DFT results

When Li4MgO3 (C2221) is calculated with r²SCAN, the cell volume per atom is 9 Å3/atom.
When AgCsCl2 (Cmcm) is measured, the optical gap is 4.17 eV (powder, UV-vis spectrum). When tetragonal AgCsCl2 is calculated with r²SCAN, the calculated E_g is 2.8 eV.
We ran vdW-DF-cx on Al2MgH8 (C2, #5) (without spin polarization) and found that its cell volume per atom is 10 Å3/atom.
When Pb2Na2Se3 (C2/c, #15) is calculated with HSE06, the calculated min. direct gap is 1.90 eV.
When AuMgLiC4 (C2, #5) is calculated with DD-r2SCANH with spin-orbit coupling, the E_g^dir − E_g (DD-r2SCANH) is 0.62 eV.
When Th4Y2O11 (Cm, #8) is calculated with r²SCAN, the formation energy per atom is -4.0 eV atom⁻¹.
We ran r²SCAN on ReW2N3 (P4/mmm, #123) and found that its density is 14.60 g cm⁻³, its formation energy with respect to competing phases is 109 meV per atom, its cohesion energy is 6.67 eV atom⁻¹ and its total DOS at the Fermi energy is 0.29 per eV per atom.
When Mn2Rb3Br7 (P6_3, #173) is calculated with r²SCAN, the cell volume per atom is 37 Å3/atom.
We ran r2SCAN+U on MnFeF6 (P21/c) and found that its magnetic moment is 0.0 μ_B/atom.
We ran r2SCAN+rVV10 on AuCa2O2Cl (R-3m, #166) and found that its formation energy per atom is -2.4 eV atom⁻¹.
When GaHg3Ti5 (P6_3/mcm, #193) is calculated with PBE, the cell volume per atom is 18 Å3/atom.
We ran HSE06 on TlBaGeH (P3m1, #156) and found that its cell volume per atom is 25 Å3/atom.
We ran r²SCAN on Mo2GaNaO8 (P-3m1, #164) and found that its density is 3.97 g cm⁻³ and its cohesion energy is 5.28 eV atom⁻¹.
We ran r2SCAN+rVV10 on BiAgTe2 (P2_1/m, #11) and found that its magnetic moment is 0.0 μ_B/atom.
We ran r2SCAN+rVV10 on Cu4K2Te3 (P-62m, #189) and found that its cell volume per atom is 29 Å3/atom.
We ran r²SCAN on C14 Ni3Nb2Si and found that its calculated E_g is 0.0 eV.
We ran r2SCAN+rVV10 on KAs (P2_12_12_1, #19) and found that its density is 3.11 g cm⁻³, its formation energy with respect to competing phases is -26 meV per atom and its cohesion energy is 2.58 eV atom⁻¹.
When Re3CeC2 (P6/mmm, #191) is calculated with r²SCAN, the cell volume per atom is 13 Å3/atom.
When VLiO3 (R3c, #161) is calculated with PBE, the cell volume per atom is 10 Å3/atom.
When Y2O6S (C2/c, #15) is calculated with r²SCAN, the magnetic moment is 0.0 μ_B/atom.
When TaLi3Se4 (P-43m, #215) is calculated with G0W0 from r2SCAN, the offset of the lowest direct bandgap above the fundamental bandgap in one-shot GW before excitonic corrections is 0.32 eV.
We ran a Pourbaix diagram (r2SCAN+U, with tabulated energies of ions and oxides) on Sr2MnWO6 (P21/c) (pH: 7, window: pH) and found that its ΔG_pbx (pH 7, 0.4 V) is 0.20 eV atom⁻¹, its proportion of atoms other than O and H forming aqueous or gaseous species at 0.4 V and pH 7 is 100 % and its Pilling–Bedworth ratio for the O-containing solids formed at pH 7 and 0.4 V is 0.0.
When InSm3C (Pm-3m, #221) is calculated with r²SCAN, the density is 7.45 g cm⁻³, the formation energy with respect to competing phases is -75 meV per atom and the total DOS at the Fermi energy is 0.20 per eV per atom.
We ran r²SCAN on Mg5Cd4Bi6 (C2/m) and found that its density is 6.77 g cm⁻³, its formation energy with respect to competing phases is 63 meV per atom, its cohesion energy is 1.89 eV atom⁻¹ and its total DOS at the Fermi energy is 0.08 per eV per atom.
We ran PBEsol+DMFT at 600 K with a fixed double counting, paramagnetic on NiCo9H2 (R-3m, #166) (double counting: fixed, kelvin: 600) and found that its E_g (DMFT, paramagnetic) is 0.0 eV, its DFT+DMFT mass enhancement factor is 2.1, its DMFT Sommerfeld coefficient per mole of formula units is 114.4 mJ/(mol K²), its largest screened local moment along one axis from paramagnetic DMFT is 0.8 Bohr magnetons and its largest DMFT instantaneous on-site magnetic moment (z component) is 1.63 Bohr magnetons.
We ran r²SCAN on Hf3Ba4S10 (I4/mmm, #139) and found that its magnetic moment is 0.0 μ_B/atom.
We ran r²SCAN on LaV2OF5 (Fdd2) and found that its formation energy per atom is -3.4 eV atom⁻¹.
When CuBaF4 (Cmcm, #63) is calculated with HSE06, the formation energy per atom is -3.0 eV atom⁻¹.
We ran r2SCAN+U fit to orders, mean field on CsVBr3 (P63/mmc) (transition: Néel) and found that its MFA antiferromagnetic transition temperature T_N by energy-mapping analysis is 326 K.
We ran r2SCAN+U on Fe2O3 (C2/m, #12) and found that its energy of the FM state above the lowest magnetic order (collinear or noncollinear) is 255 meV per magnetic atom.
We ran r2SCAN+rVV10 on Mn3CoTe4 (I-42m, #121) and found that its formation energy per atom is -0.4 eV atom⁻¹.
When Y4MgS7 (Cm) is calculated with HSE06, the calculated E_g is 1.8 eV.